Computed values

Si5Ge3 (P-43m), -1.2% biaxial strain in the (111) plane; PBE0@PBE; computed band gap 1.6 eV
VAuZn2 (P4/mmm), with the lattice vectors of MnAuZn2; r2SCAN+rVV10; computed band gap 0.0 eV
Li2TaSbO6 (R3); GW (G0W0 from PBE); computed band gap 4.7 eV
ZrSSe (P3m1); rVV10; computed band gap 0.6 eV; vs experiment: ZrSSe (alloy, P-3m1): band gap 1.32 eV (optical absorption)
HfSnSi2O8 (Immm); DFT-PBEsol; computed band gap 2.3 eV
Cd3Zn2S3Se2 (R3m), under uniaxial strain of -4.5% in the [1-100] direction, other dimensions fixed; DFT (LDA); computed band gap 1.1 eV
TiO2 (P42/nmc), with the lattice vectors of ZrO2; DFT-PBEsol; computed band gap 1.7 eV; vs experiment: unstrained TiO2 (anatase, I41/amd): band gap 3.2 eV (bulk value)
InAlPSb (P-4m2); DFT-HSE06; computed band gap 0.9 eV